DFT (PBE) predicts that Ag2MnSn2 (Imma) has a lattice constant a of 4.549 angstrom, a b lattice parameter of 4.567 angstrom and a lattice constant c of 20.45 angstrom. PBE+U predicts that EuNd2Mn11B4 (P6/mmm) has a lattice constant a of 5.320 angstrom and a lattice constant c of 10.02 angstrom. DFT (PBE) predicts that Ag4Cd2InPd (R-3m) has a lattice constant a of 4.724 angstrom, a lattice constant c of 23.48 angstrom, a crystal density of 9.634 g/cc, a nearest-neighbor distance averaged over all atoms of 2.851 angstrom, a smallest first-neighbour distance of silver of 2.807 angstrom and a maximum first-shell bond length around silver of 3.413 angstrom. DFT (PBEsol) gives AlN3Sc2 (C2/c) (+0.5% biaxial strain in the (100) plane) a lattice constant a of 5.296 angstrom, a b lattice parameter of 9.315 angstrom, a lattice constant c of 5.339 angstrom, a crystal density of 4.238 g/cc, a nearest-neighbor distance averaged over all atoms of 2.132 angstrom and a smallest first-neighbour distance of aluminum of 2.094 angstrom. DFT (PBEsol) predicts that InAlO3 (R3) (+2.25% biaxial strain in the (0001) plane) has a lattice constant a of 5.372 angstrom, a lattice constant c of 13.46 angstrom, a crystal density of 5.622 g/cc, a nearest-neighbor distance averaged over all atoms of 1.982 angstrom, a smallest first-neighbour distance of oxygen of 1.938 angstrom and a maximum first-shell bond length around oxygen of 2.204 angstrom. DFT (PBE) gives Ca2O5V2 (Pbam) (+2.4% uniaxial strain along [100]) (remark: not the ground state) a lattice constant a of 5.425 angstrom, a b lattice parameter of 10.34 angstrom, a lattice constant c of 3.865 angstrom, a crystal density of 4.013 g/cc, a nearest-neighbor distance averaged over all atoms of 2.034 angstrom and a smallest first-neighbour distance of oxygen of 1.933 angstrom. DFT (PBEsol) predicts that PdNiSi (P-62m) has a lattice constant a of 6.094 angstrom, a lattice constant c of 3.445 angstrom, a crystal density of 8.689 g/cc, a nearest-neighbor distance averaged over all atoms of 2.355 angstrom, a smallest first-neighbour distance of palladium of 2.439 angstrom and a maximum first-shell bond length around palladium of 2.745 angstrom. DFT (PBEsol) gives Na2NbOsO6 (R-3) a lattice constant a of 5.464 angstrom, a lattice constant c of 13.41 angstrom, a crystal density of 6.106 g/cc and a nearest-neighbor distance averaged over all atoms of 2.045 angstrom. r2SCAN meta-GGA gives Ge4HfO16Si2Sn (Cm) (-2% biaxial strain in the (100) plane) a lattice constant a of 9.066 angstrom, a b lattice parameter of 5.702 angstrom, a lattice constant c of 9.764 angstrom, a crystal density of 6.615 g/cc, a nearest-neighbor distance averaged over all atoms of 1.842 angstrom and a smallest first-neighbour distance of germanium of 1.859 angstrom. DFT (PBEsol) predicts that InNi2O6Sb (R3) (+2% biaxial strain in the (0001) plane) has a lattice constant a of 5.308 angstrom, a lattice constant c of 13.66 angstrom, a crystal density of 6.723 g/cc, a nearest-neighbor distance averaged over all atoms of 2.038 angstrom, a smallest first-neighbour distance of indium of 2.126 angstrom and a maximum first-shell bond length around indium of 2.285 angstrom. Measurements on unstrained InNi2O6Sb (trigonal corundum-related Ni3TeO6 type, R3) find a = 5.217, c = 14.017 Å (295 K, hexagonal setting, X-ray powder diffraction). DFT (PBEsol) gives clinopyroxene GeMgO3 (C2/c) (+1.2% uniaxial strain along [001]) a lattice constant a of 9.591 angstrom, a b lattice parameter of 8.902 angstrom, a lattice constant c of 5.234 angstrom, a crystal density of 4.387 g/cc, a maximum first-shell bond length around germanium of 1.823 angstrom and a mean strain normal to the load axis of -0.283 %. Experimentally, GeMgO3 (C2/c) has a = 9.604, b = 8.937, c = 5.16 Å (298 K, X-ray powder diffraction, on the paper's own axes). Experimentally, unstrained GeMgO3 (ilmenite, R-3) has a density of 4.97 g/cm³. rev-vdW-DF2 predicts that CdCl2-type Cl2Ni (R-3m) (+1% biaxial strain in the (0001) plane) has a lattice constant a of 3.483 angstrom, a lattice constant c of 16.85 angstrom, a crystal density of 3.647 g/cc, a nearest-neighbor distance averaged over all atoms of 2.393 angstrom, a smallest first-neighbour distance of nickel of 2.393 angstrom and a maximum first-shell bond length around nickel of 2.393 angstrom. In the lab, unstrained Cl2Ni (R-3m) shows a = 3.48 Å. In the lab, unstrained Cl2Ni (hexagonal, R-3m) shows a density of 3.51 g/cm³. DFT (PBEsol) gives CoMnO8W2 (P2) a lattice constant a of 4.631 angstrom, a b lattice parameter of 5.670 angstrom, a lattice constant c of 4.943 angstrom, a crystal density of 7.799 g/cc, a nearest-neighbor distance averaged over all atoms of 1.894 angstrom and an interaxial angle β in the conventional cell of 90.43 deg. DFT (PBE) gives CdClHO (P63mc) (+2.4% uniaxial strain along [11-20]) a lattice constant a of 3.727 angstrom, a lattice constant c of 10.60 angstrom, a crystal density of 4.228 g/cc, a nearest-neighbor distance averaged over all atoms of 1.741 angstrom, a smallest first-neighbour distance of chlorine of 2.701 angstrom and a maximum first-shell bond length around chlorine of 2.838 angstrom. Experimentally, unstrained CdClHO (CdI2 type, P63mc) has a = 3.66, c = 10.27 Å. DFT (PBEsol) predicts that wurtzite BAs (P63mc) has a lattice constant a of 3.361 angstrom, a lattice constant c of 5.565 angstrom, a crystal density of 5.229 g/cc, a nearest-neighbor distance averaged over all atoms of 2.063 angstrom, a smallest first-neighbour distance of boron of 2.063 angstrom and a maximum first-shell bond length around boron of 2.082 angstrom. As measured, BAs (F-43m) has a density of 5.22 g/cm³. DFT (PBEsol) gives a sheet of WMoSe4 a lattice constant a of 3.270 angstrom, a b lattice parameter of 5.664 angstrom, a nearest-neighbor distance averaged over all atoms of 2.518 angstrom, a thickness between the outermost atoms of 3.335 angstrom, a smallest first-neighbour distance of tungsten of 2.517 angstrom and a maximum first-shell bond length around tungsten of 2.521 angstrom. r2SCAN meta-GGA gives Cu3In2Ni3 (R3m) (at 3 GPa) a lattice constant a of 4.180 angstrom, a lattice constant c of 20.55 angstrom, a crystal density of 9.550 g/cc, a nearest-neighbor distance averaged over all atoms of 2.542 angstrom and an average first-shell bond length around the In site of 2.672 angstrom. DFT (PBEsol) gives Br4CoCr (Cmmm) (at 4 GPa) a lattice constant a of 8.127 angstrom, a b lattice parameter of 8.306 angstrom, a lattice constant c of 3.727 angstrom, a crystal density of 5.684 g/cc, a nearest-neighbor distance averaged over all atoms of 2.464 angstrom and a smallest first-neighbour distance of cobalt of 2.462 angstrom. DFT (PBE) gives Li3PS2Se2 (Fmm2) (-4.5% uniaxial strain along [001]) a lattice constant a of 9.022 angstrom, a b lattice parameter of 9.351 angstrom, a lattice constant c of 8.080 angstrom, a crystal density of 2.668 g/cc, a nearest-neighbor distance averaged over all atoms of 2.272 angstrom and a smallest first-neighbour distance of phosphorus of 2.070 angstrom. DFT-LDA predicts that HfNb3Se8 (P-4m2) (at 1 GPa) has a lattice constant a of 4.420 angstrom, a lattice constant c of 12.76 angstrom, a crystal density of 7.255 g/cc, a nearest-neighbor distance averaged over all atoms of 2.583 angstrom and a mean Nb-site bond distance (CN = 8) of 2.720 angstrom. PBE+D3(BJ) gives VNb3S4Se4 (P-3m1) a lattice constant a of 3.343 angstrom, a lattice constant c of 23.55 angstrom, a crystal density of 5.638 g/cc, a nearest-neighbor distance averaged over all atoms of 2.491 angstrom, a smallest first-neighbour distance of selenium of 2.481 angstrom and a maximum first-shell bond length around selenium of 2.591 angstrom. DFT (PBEsol) predicts that HfN3TiV (I4mm) (+2.4% biaxial strain in the (001) plane) has a lattice constant a of 3.105 angstrom, a lattice constant c of 12.78 angstrom, a crystal density of 8.608 g/cc, a nearest-neighbor distance averaged over all atoms of 2.050 angstrom, a smallest first-neighbour distance of titanium of 1.982 angstrom and a maximum first-shell bond length around titanium of 2.255 angstrom. PBE+D3(BJ) gives Sb2Se3 (Pnma) (-2% biaxial strain in the (100) plane) a lattice constant a of 11.94 angstrom, a b lattice parameter of 3.908 angstrom, a lattice constant c of 11.10 angstrom, a crystal density of 6.165 g/cc, a nearest-neighbor distance averaged over all atoms of 2.695 angstrom and a smallest first-neighbour distance of antimony of 2.653 angstrom. In experiments on Sb2Se3 (Pnma), a = 11.77, b = 3.962, c = 11.62 Å (diffraction, on the paper's own axes). In experiments on unstrained Sb2Se3 (Pnma), the density is 5.81 g/cm³ (300 K). DFT (PBE) gives Ge3Si7 (R3m) a lattice constant a of 3.930 angstrom, a lattice constant c of 48.10 angstrom, a crystal density of 3.209 g/cc, a nearest-neighbor distance averaged over all atoms of 2.390 angstrom, a smallest first-neighbour distance of silicon of 2.368 angstrom and a maximum first-shell bond length around silicon of 2.428 angstrom. r2SCAN+rVV10 gives ISbTi (P3m1) (at 1 GPa) a lattice constant a of 3.827 angstrom, a lattice constant c of 6.528 angstrom, a crystal density of 5.948 g/cc, a nearest-neighbor distance averaged over all atoms of 2.763 angstrom and a mean Sb-site bond distance (CN = 3) of 2.706 angstrom. DFT (PBEsol) gives RuCoSi2 (P4/mmm) (at 9 GPa) a lattice constant a of 2.843 angstrom, a lattice constant c of 5.466 angstrom, a crystal density of 8.123 g/cc, a nearest-neighbor distance averaged over all atoms of 2.406 angstrom, a smallest first-neighbour distance of ruthenium of 2.484 angstrom and a maximum first-shell bond length around ruthenium of 2.843 angstrom. DFT (PBEsol) gives HfN6Ti5 (P2/m) (-1.2% biaxial strain in the (001) plane) a lattice constant a of 5.161 angstrom, a b lattice parameter of 2.983 angstrom, a lattice constant c of 7.434 angstrom, a crystal density of 7.281 g/cc, a nearest-neighbor distance averaged over all atoms of 2.093 angstrom and a smallest first-neighbour distance of hafnium of 2.161 angstrom. DFT (PBE) gives ordered AlTa0.5Nb0.5N2O (P1) (+1% biaxial strain in the (001) plane) a lattice constant a of 5.506 angstrom, a b lattice parameter of 5.892 angstrom, a lattice constant c of 5.798 angstrom, a crystal density of 4.132 g/cc, a nearest-neighbor distance averaged over all atoms of 1.841 angstrom and a smallest first-neighbour distance of aluminum of 1.773 angstrom. DFT (PBEsol) predicts that CHf4N3 (R-3m) has a lattice constant a of 3.198 angstrom, a lattice constant c of 31.32 angstrom, a crystal density of 13.79 g/cc and a nearest-neighbor distance averaged over all atoms of 2.250 angstrom. r2SCAN meta-GGA predicts that AlO4Ta (I41md) has a lattice constant a of 6.470 angstrom, a lattice constant c of 5.920 angstrom, a crystal density of 7.287 g/cc and a nearest-neighbor distance averaged over all atoms of 1.906 angstrom. Experiment gives AlO4Ta (alumotantite, Pbcn) a density of 7.47 g/cm³. DFT-LDA predicts that Al2In2N3P (Pmm2) has a lattice constant a of 3.390 angstrom, a b lattice parameter of 3.506 angstrom, a lattice constant c of 9.785 angstrom, a crystal density of 5.092 g/cc, a nearest-neighbor distance averaged over all atoms of 2.032 angstrom and a smallest first-neighbour distance of nitrogen of 1.921 angstrom. DFT (PBEsol) gives Fe4Ni2PdPt (Pmm2) a lattice constant a of 3.610 angstrom, a b lattice parameter of 3.654 angstrom, a lattice constant c of 7.345 angstrom, a crystal density of 11.01 g/cc, a nearest-neighbor distance averaged over all atoms of 2.555 angstrom and a smallest first-neighbour distance of nickel of 2.541 angstrom.